{"compound": "Zn2SO4", "space_group": "P2/c", "method": "r²SCAN+D3(BJ)", "cell volume per atom [Å3/atom]": 13.6}
{"compound": "La2NiO4", "space_group": "I4/mmm", "method": "r2SCAN meta-GGA", "remark": "not the ground state", "cell volume per atom [Å3/atom]": 13.5, "experimental value": "volume 13.61 Å³/atom (diffraction)"}
{"compound": "MnZnGa4O8", "space_group": "F-43m", "system": "-1% biaxial strain in the (111) plane", "method": "DFT (PBEsol)", "cell volume per atom [Å3/atom]": 10.4}
{"compound": "ZnN6", "space_group": "C2", "system": "4 GPa", "method": "PET-MAD-S 1.6 (machine-learned potential)", "cell volume per atom [Å3/atom]": 11.9}
{"compound": "SnPt2Y", "space_group": "P63/mmc", "system": "uniaxial strain ∥ [1-100]: +1.5%", "method": "DFT (PBEsol)", "cell volume per atom [Å3/atom]": 19.8}
{"compound": "open-framework Si (Si24)", "space_group": "Cmcm", "system": "uniaxial strain ∥ [001]: -0.8%", "method": "PET-OMat-S (machine-learned potential)", "cell volume per atom [Å3/atom]": 21.9, "experimental value": "unstrained Si (Fd-3m): volume 20.02 Å³/atom (300 K, diffraction)"}
{"compound": "CrO2Cl2", "space_group": "P21", "system": "at 1 GPa", "method": "MACE-MPA-0+D3(BJ) (machine-learned potential)", "cell volume per atom [Å3/atom]": 20.0}
{"compound": "SnSi2", "space_group": "Pmna", "system": "+1% uniaxial strain along [010]", "method": "PET-OMat-S (machine-learned potential)", "cell volume per atom [Å3/atom]": 24.5}
{"compound": "Sn3Nb2S6Se4", "space_group": "P3m1", "method": "r²SCAN+rVV10", "cell volume per atom [Å3/atom]": 22.8}
{"compound": "Cu5Ru4Co3", "space_group": "P3m1", "method": "SevenNet-0 (machine-learned potential)", "cell volume per atom [Å3/atom]": 12.5}
{"compound": "MoW5Nb", "space_group": "Fmm2", "system": "+1.5% equibiaxial strain in (001)", "method": "r2SCAN meta-GGA", "cell volume per atom [Å3/atom]": 16.4}
{"compound": "Cd5ZnBa5", "space_group": "Amm2", "system": "-1% equibiaxial strain in (001)", "method": "r2SCAN meta-GGA", "cell volume per atom [Å3/atom]": 35.2}
{"compound": "YLiCs2I6", "space_group": "Fm-3m", "method": "MS-PBEl", "cell volume per atom [Å3/atom]": 46.4}
{"compound": "In3MnSr", "space_group": "Pm-3m", "method": "r2SCAN meta-GGA", "cell volume per atom [Å3/atom]": 27.2}
{"compound": "Al2B4SbAs5", "space_group": "Cm", "method": "r2SCAN meta-GGA", "cell volume per atom [Å3/atom]": 17.3}
{"compound": "NiY6Ge2", "space_group": "P-62m", "system": "+1% equibiaxial strain in (10-10)", "method": "DFT (PBEsol)", "cell volume per atom [Å3/atom]": 24.2}
{"compound": "Ga6InSb5As2", "space_group": "R3m", "system": "-1.5% equibiaxial strain in (0001)", "method": "SevenNet-0 (machine-learned potential)", "cell volume per atom [Å3/atom]": 28.5}
{"compound": "Cd2MgTe3", "space_group": "Cc", "system": "uniaxial strain ∥ [010]: -0.5%", "method": "MACE-MPA-0 (machine-learned potential)", "cell volume per atom [Å3/atom]": 36.0}
{"compound": "Sn3TiS4Se4", "space_group": "Pm", "method": "rev-vdW-DF2", "cell volume per atom [Å3/atom]": 24.1}
{"compound": "CeLuK2F8", "space_group": "P4/mmm", "method": "DFT (PBEsol)", "cell volume per atom [Å3/atom]": 15.5}
{"compound": "SnSi5C6", "space_group": "R3", "method": "GFN1-xTB (tight binding)", "cell volume per atom [Å3/atom]": 11.6}
{"compound": "HfCa3Sr3O8", "space_group": "C2/m", "system": "uniaxial strain ∥ [001]: -2%", "method": "r2SCAN meta-GGA", "cell volume per atom [Å3/atom]": 15.8}
{"compound": "Ni2Ir2Ru3", "space_group": "R-3m", "system": "-1% equibiaxial strain in (10-10)", "method": "MACE-MPA-0 (machine-learned potential)", "cell volume per atom [Å3/atom]": 13.2}
{"compound": "RhCa3O6", "space_group": "Fm-3m", "method": "DFT (PBEsol)", "cell volume per atom [Å3/atom]": 13.1}
{"compound": "Mg7Zn", "space_group": "P-6m2", "system": "+0.5% uniaxial strain along [1-100]", "method": "HSE06 hybrid DFT", "cell volume per atom [Å3/atom]": 21.6}
{"compound": "AlAu7", "space_group": "P-1", "method": "r2SCAN meta-GGA", "cell volume per atom [Å3/atom]": 17.3}
{"compound": "Hf2CN", "space_group": "I41/amd", "method": "r2SCAN meta-GGA", "cell volume per atom [Å3/atom]": 12.0}
{"compound": "Cu2Mo2Nb3", "space_group": "R3m", "method": "DFT (PBEsol)", "cell volume per atom [Å3/atom]": 15.6}
{"compound": "Ga5Hf3", "space_group": "Pmmm", "method": "DFT (PBEsol)", "cell volume per atom [Å3/atom]": 17.2}
{"compound": "InNb3", "space_group": "P4/mmm", "method": "r²SCAN+SOC", "cell volume per atom [Å3/atom]": 18.8, "experimental value": "InNb3 (Pm-3n): volume 18.64 Å³/atom (diffraction)"}
{"compound": "In6N4PAs", "space_group": "P3m1", "system": "4 GPa", "method": "vdW-DF-C09", "cell volume per atom [Å3/atom]": 18.5}
{"compound": "C4H4As8", "space_group": "P21/c", "system": "12 GPa", "method": "DFT (PBEsol)", "remark": "doubtful: it relaxed to a cell whose proportions differ from the given one's by over 8%", "cell volume per atom [Å3/atom]": 12.8}